Formula; Symmetry; Case; Functional; Remark; Result; experiment
Ba2ScFeO6; P4/mmm, No. 123; up-up-down spin configuration; HSE06; -; total magnetic moment per atom 0.1 Bohr magnetons per atom; -
A15 Cr3Pt; -; (111) plane strained biaxially by +1.5%; PET-OMat-S (machine-learned potential); -; volume 14 Å³/atom; unstrained Cr3Pt (Pm-3n): volume 13.08 Å³/atom (diffraction)
ordered Hf0.25Ti0.25Zr0.5Te2; C2, No. 5; -; rev-vdW-DF2; -; volume 29 Å³/atom; -
ordered Ga2CS0.5Se0.5; I-4, No. 82; at the lattice parameters of Al4C2SSe; M06-SX; -; calculated VBM–CBM gap 2.3 eV; -
ordered Cd0.5Zn0.5S; P-4m2, No. 115; -; PET-OMat-S (machine-learned potential); -; volume 23 Å³/atom; -
alpha-MoO3; Pnma, No. 62; (100) plane strained biaxially by -0.8%; r2SCAN+rVV10; -; "strain-induced change in total energy 1.278 meV per atom; average of the two in-plane principal stresses (tension taken as positive) -2.072 GPa"; -
CaPbSeS; P4mm, No. 99; -; r2SCAN; without LO-TO splitting; maximum zone-center phonon frequency (no LO-TO splitting) 235 cm^-1; -
TiGe3; Cmcm; -; PBEsol; -; elastic-constant Debye temperature TD 411.9 K; -
La2FeRhGe4; Amm2, No. 38; (010) plane strained biaxially by +0.75%; PBEsol; doubtful: the average over energy may be far from the value at the Fermi level itself, and can even change the other way; average DOS within approximately ±0.2 eV of the Fermi level 0.494 states/eV per atom; -
B5PAs2Sb2; I-4m2, No. 119; -; r2SCAN; -; me* 0.44 m_e; -
In2Al2As3Sb; Fmm2; -; PBEsol; -; volume 27 Å³/atom; -
ZrRhGa; P63/mmc; -; HSE06; -; formation energy from the elements -0.9 eV atom⁻¹; -